DFT results

Within DFT (r2SCAN), Sm3Co2Ge4 in C2/m is found to have a volume of 19.7 Å³ per atom.

Within DFT (r2SCAN), Th2SbN2(001) in I4/mmm is found to have a surface energy of 0.98 J/m².

Within hybrid DFT (HSE06), FeSi4P4 in P1 is found to have a calculated least direct gap of 2.08 eV. As measured, it has a smallest direct gap of 1.29 eV (powder, diffuse reflectance).

Rb3SbTe4 in R3c was studied in hybrid DFT (HSE06), where its calculated band gap equals 1.28 eV.

MgCu3ZnIn in R3m was studied in DFT (r2SCAN), where its volume equals 14.5 Å³ per atom.

CuPtSbS2(130) in Cmc2_1 was studied in DFT (r2SCAN), where its surface energy equals 0.60 J/m².

Within VASP (PBE+U), a NiO film on MnO/Ag(100) is found to have a work function of 4.20 eV, an ordering energy of 29.2 meV and a work of separation of 0.453 J/m².

GaSe doped with cadmium (10^16.6 cm⁻³) and oxygen (10^16 cm⁻³) at a growth temperature of 750 °C and an anion share of 1 was studied in HSE06 defect energies in mass-action equilibrium, where its log10 of the holes per cm³ equals 15.55 and its log10 of the compensating charge per cm³ equals 13.67.

Within DFT (r2SCAN), Ac2Pt in Pnma is found to have a volume of 39.5 Å³ per atom.

Within hybrid DFT (HSE06), Ba3Ag4S5 in R-3m is found to have a calculated band gap of 2.26 eV.

Within DFT (r2SCAN), Li2SnO3 in C2/m is found to have a formation energy of -2.06 eV per atom.

CdI2-type VI2 in P-3m1 was studied in r2SCAN+rVV10, where its volume equals 31.9 Å³ per atom.

La3Au4Ge4 in Pmmn was studied in DFT (PBEsol), where its density equals 10.19 g/cm³ and its states at Fermi level equals 0.52 per eV per atom.

Within a learned potential, which relaxed it where DFT didn't, La2B2CN in P21/m is found to have a volume, as a learned potential alone relaxes it of 15.54 Å³ per atom, a formation energy, as a learned potential alone relaxes it of -0.755 eV per atom and an energy above rivals, as a learned potential alone relaxes it of 86 meV per atom.

Within r2SCAN+rVV10, RaCuN in P4/mmm is found to have a formation energy of -0.28 eV per atom.

Within DFT (r2SCAN), LaNiGa2 in Cmmm is found to have a density of 7.09 g/cm³, an energy above competing phases of -7 meV/atom, a cohesive energy of 4.24 eV/atom and a states at Fermi level of 0.64 per eV per atom.

Within DFT (r2SCAN), the (0001) surface of Rh2O3 in R-3c is found to have a surface energy of 1.60 J/m².

KNi2S2 in I4/mmm was studied in DFT (PBE), where its largest atomic moment equals 0.61 μB, its magnetisation equals 0.00 T, its size of the spin polarisation at Fermi level equals 0.0 % and its lead of parallel spins over the best other order equals -8 meV per magnetic atom.

CuKrI in P4/nmm was studied in r2SCAN+rVV10, where its magnetic moment equals 0.00 μB per atom.

cadmium-doped germanium grown at 900 °C with a dopant concentration of 10^18 cm⁻³ was studied in VASP (PBEsol) (remark: an upper limit), where its log10 of the compensating charge per cm³ equals 12.

Within r2SCAN+rVV10, CdGa2Se2S2(10-1) in C2 is found to have a semilocal ionisation energy of 6.98 eV and a semilocal electron affinity of 4.65 eV.

Within DFT (r2SCAN), YRuAl in Cmcm is found to have a formation energy of -0.58 eV per atom.

Within r2SCAN+rVV10, Ba3(BO3)P in P6_3/mmc is found to have a calculated least direct gap of 1.94 eV.

cubic NpPd3 was studied in DFT (r2SCAN), where its formation energy equals -0.72 eV per atom.